First-principles data

crystal & space group & system & measured & functional & remark & result \\
\hline
NaAgN2O6 & R-3, No. 148 & - & - & PBEsol+D3(BJ) & doubtful & hole conductivity effective mass (directional harmonic mean) 4.308 m₀ \\
Mg2Hg2Se3Te & P3m1 & +2% biaxial strain in the (0001) plane & - & vdW-DF3-opt1 & - & strain-induced change in total energy 5.222 meV/atom; mean in-plane stress σ_∥ (positive = tensile) 1.422 GPa \\
Ti3Cu4 & I4/mmm, No. 139 & - & - & PBEsol & - & calculated energy band gap 0.00 eV \\
Hf4PdGa & I422 & - & - & PET-MAD-S 1.6 (machine-learned potential) & - & ΔH_f -0.46 eV/atom \\
V2Al3 & C2/m, No. 12 & +2% [001] uniaxial strain, lateral dimensions fixed & - & PET-OMAD-S (machine-learned potential) & - & frequency of the lowest Γ-point optical mode (negative values denote imaginary frequencies) 192.2 cm^-1 \\
Y2Ti2SiGe & Imma, No. 74 & - & - & PBEsol & - & B_0 95 GPa \\
CaGe4O9 & C2, No. 5 & - & - & HISS & - & mean atomic volume 12.0 A^3/atom \\
CsLaS2 & P63/mmc, No. 194 & - & - & r2SCAN & - & Voigt–Reuss–Hill shear modulus 21.18 GPa; Young's modulus (Voigt–Reuss–Hill average) 53.78 GPa; elastic modulus C11 71.18 GPa; elastic modulus C12 26.42 GPa; elastic modulus C13 22.37 GPa \\
rhombohedral boron nitride & - & biaxial ε_∥ = +2%, (0001) plane & unstrained BN (F-43m): volume = 5.91 Å³/atom (diffraction) & LDA & - & mean atomic volume 8.8 A^3/atom \\
BaSr3H4N4 & Imm2, No. 44 & - & - & HSE06 & - & calculated energy band gap 2.33 eV \\
Pb5Mg2S5Se2 & R3m, No. 160 & - & - & LC-ωPBE+SOC & - & calculated energy band gap 4.00 eV \\
Cs2RbMg3H9 & R-3m & -3% uniaxial strain along [11-20] & - & r2SCAN & - & mean atomic volume 15.8 A^3/atom \\